Relaxed structures from a DFT study of 2H-WSe2 (P63/mmc) with Re on 12.5% of the W sites (2.0×10²¹ cm⁻³); bulk layered crystal, periodic array of neutral dopants, at the undoped r2SCAN+rVV10 lattice

They can include metastable forms, forms that only their symmetry keeps from distorting, and reference structures, such as a clean host or a free molecule. Many lattices were held, and may come from another functional.

A doped cell (ReW7Se16), relaxed in r2SCAN+rVV10 on the undoped crystal's lattice:
{"group": "P-6m2", "cell": {"a": 6.6, "c": 13.151}, "sites": [["Re", "1c", "1/3", "2/3", 0], ["Se", "2g", 0, 0, 0.1294], ["Se", "2h", "1/3", "2/3", 0.373], ["Se", "6n", 0.0011, 0.5006, 0.1254], ["Se", "6n", 0.3335, 0.1667, 0.373], ["W", "1b", 0, 0, 0.5], ["W", "3j", 0.3257, 0.1628, 0], ["W", "3k", 0.0002, 0.5001, 0.5]]}
